## hexagonal Lu$_{2}$O$_{3}$
PET-OMat-S+D3(BJ) (machine-learned potential) results
volume: 12.4 Å³/atom
experimental value: Lu2O3 (I213): volume = 13.94 Å³/atom (diffraction)

## Ga$_{2}$PAs in P3m1, trigonal
DFT (PBE) results
volume: 22.2 Å³/atom

## CoPt3Si4 in Pm, neutral Si vacancy (next to 1 Co and 5 Pt), 32-atom cell, from the pure elements
DFT (PBE) results
defect formation energy: 1.75 eV

## (0 0 1)-oriented LaNbO$_{4}$ surface in I4$_{1}$/a, tetragonal, 11.5 Å slab
SCAN results
ionization energy: 7.18 eV

## Si$_{3}$GeSn$_{2}$ in Cm, monoclinic
PET-OMAD-S (machine-learned potential) results
bulk modulus: 64 GPa

## LiTi$_{3}$S$_{6}$ in P$\bar{3}$m1, trigonal, Zr replacing Ti (site 1 of 2), on 1 of 12 sublattice sites
optB88-vdW results
density of states within about 0.4 eV of the Fermi level: 0.353 states/eV per atom

## Zr$_{2}$TiMoSi$_{8}$ in P2, monoclinic
AM05 results
volume: 14.7 Å³/atom

## ZrPt, (001) film, about 8 Å thick, with Ni for the outermost Pt
DFT (PBE) results
work function: 3.81 eV

## WMoN$_{2}$ in P6$_{3}$/mmc, hexagonal, O replacing N, on 1 of 16 sublattice sites
DFT (PBEsol) results
density of states within about 0.4 eV of the Fermi level: 0.405 states/eV per atom

## AuCd in P$\bar{6}$m2, hexagonal
PET-MAD-S 1.6 (machine-learned potential) results
remark: doubtful: it relaxed to a cell whose proportions differ from the given one's by over 8%
volume: 19.3 Å³/atom
experimental value: AuCd (Pm-3m): volume = 18.30 Å³/atom (diffraction)

## TlF-I in P4/nmm, sheet, 4 layers
rev-vdW-DF2 results
mean distance to the nearest neighbour: 2.471 Å

## (0 1 0)-oriented Ga$_{2}$S$_{2}$Se surface in Cc, monoclinic, 9.8 Å slab
DFT (PBEsol) results
ionization energy: 6.03 eV

## (1 0 0)-oriented TiSi surface in Cmmm, orthorhombic, 7.2 Å slab
r2SCAN+rVV10 results
work function: 3.96 eV

## (11$\bar{2}$0)-oriented BaSrF$_{4}$ surface in R$\bar{3}$m, rhombohedral, 8.6 Å slab
DFT (PBEsol) results
electron affinity: 0.94 eV

## SnWS$_{3}$Se in P3m1, trigonal, P replacing Se, on 1 of 4 sublattice sites
PBE+D3(BJ) results
substitution energy: 1.10 eV

## RbBr, (001) slab, thickness ≈ 10 Å, K substituted for the outermost Rb
vdW-DF-C09 results
ionization energy: 5.69 eV